DFT results

At the PBE level, the neutral selenium vacancy (site 2 of 2) in monoclinic KAg$_3$Se$_2$ (C2/m, No. 12) (36-atom supercell, referenced to the pure elements) shows an E$_{form}$ of 1.50 eV. When PbS (Fm-3m) is measured, the ionisation energy is 5 eV (photoemission threshold). At the r2SCAN level, a (001) slab of galena (PbS) (Fm-3m, No. 225) (14.9 Å slab) shows an IP of 4.43 eV. At the PBEsol level, a (10-10) film of NaHg$_2$ (film thickness ~14 Å) shows a density of states N(E) averaged over approximately E$_F$ ± 0.2 eV of 0.406 states/eV per atom. At the vdW-DF-cx level, the (110) surface of B2 HfRu (Pm-3m) (6.8 Å film) shows a density of states N(E) averaged over approximately E$_F$ ± 0.2 eV of 0.639 states/eV per atom. According to PBEsol, monoclinic BAlAsSb (Cm, No. 8) has a calculated band gap E$_g$ of 0.00 eV. According to MACE-MPA-0 (machine-learned potential), monoclinic Pb$_5$ZnTe$_6$ (C2/m, No. 12) has an atomic volume of 33.4 Å^3/atom. As measured, Cd0.5Zn0.5S0.5Se0.5 (wurtzite, P63mc) has a band gap of 2.43 eV (film, 300 K, optical transmission). According to WC, phosphorus at the sulfur position in rhombohedral CdZnSSe (R3m, No. 160) (dopant: P, 14.3%) has a calculated largest energy gap near the Fermi level of 0.630 eV and a calculated E$_{gap}$ (HOMO-LUMO) of 0.000 eV. According to LDA, CrB-type HfNi(001) surface (12.0 Å slab) has a density of states N(E) averaged over approximately E$_F$ ± 0.2 eV of 0.764 states/eV per atom. According to PBEsol, monoclinic PtAu$_3$ (C2/m, No. 12) has an atomic volume of 16.4 Å^3/atom. According to PBEsol, the (100) surface of NaZnP (P4/nmm) (8.0 Å film) has an E$_{vac}$ − E$_{CBM}$ of 2.94 eV. At the r2SCAN level, rhombohedral Y$_4$Ti$_3$SnO$_{14}$ (R-3m, No. 166) (remark: doubtful) shows a conduction-band effective mass of 1.73 m_0. According to PBE, monoclinic AlIn$_7$P$_6$As$_2$ (C2, No. 5) has a heat of formation of -0.28 eV per atom. At the LDA level, aluminum at the silicon position in monoclinic ZnSiPAs (Cc, No. 9) (substituted fraction x = 1/8) shows a ΔE$_{sub}$ of 0.07 eV. At the r2SCAN level, rocksalt InTe shows a density of states N(E) averaged over approximately E$_F$ ± 0.2 eV of 0.483 states/eV per atom. Experimentally, HfN (Fm-3m) has a work function of 3.7 eV. According to PBEsol, rocksalt HfN(001) surface (Fm-3m, No. 225) (11.2 Å slab) (remark: doubtful) has a workfunction of 2.33 eV. At the PBE+D3(BJ) level, trigonal CO$_2$(0001) surface (P3$_1$21, No. 152) (4.6 Å slab) shows an E$_{vac}$ − E$_{CBM}$ of 3.77 eV.